Simulation summary

PBEsol gives tetragonal PbTiO$_{3}$ (under biaxial strain of +3% in the (110) plane) a volume per atom of 13.2 Å³/atom. In experiments on unstrained PbTiO3 (P4mm), the volume is 12.62 Å³/atom (298 K, diffraction).
LDA gives Sn$_{2}$GeSe$_{3}$ (P$\bar{3}$m1, trigonal) (under biaxial strain of +3% in the (10$\bar{1}$0) plane) a volume per atom of 24.6 Å³/atom.
PBE predicts that CdSiN$_{2}$ (R3m, rhombohedral) has a volume per atom of 12.5 Å³/atom.
EAM (force field) predicts that bcc Al has an energy relative to hcp of 32.54 meV per atom.
AM05 predicts that rock-salt ZrN (under biaxial strain of +1.5% in the (001) plane) has a minimum optical phonon frequency ω$_{min}$ at the Γ point (imaginary modes negative) of 458.7 cm⁻¹.
PBEsol predicts that ScN (P63mc) (on the lattice of GaN) has a minimum optical phonon frequency ω$_{min}$ at the Γ point (imaginary modes negative) of 121.4 cm⁻¹, a ⟨ε$_{∞}$⟩ of 6.913, a directionally averaged long-wavelength refractive index of 2.629 and a birefringence (n$_{e}$ − n$_{o}$) of 0.057. Measurements on ScN (Fm-3m) find an electronic permittivity of 8.3 (film, spectroscopic ellipsometry). Measurements on unstrained ScN (Fm-3m) find a refractive index of 2.46.
PBE gives B$_{5}$P$_{4}$Sb (Imm2, orthorhombic) a volume per atom of 12.9 Å³/atom.
MACE-MPA-0 (machine-learned potential) gives Hf$_{5}$NbN$_{6}$ (C2/m, monoclinic) (uniaxial strain ε = -1% along [100]) a strain energy E$_{s}$ of 1.184 meV per atom and a stress along the uniaxial loading direction (positive for tension) of -3.324 GPa.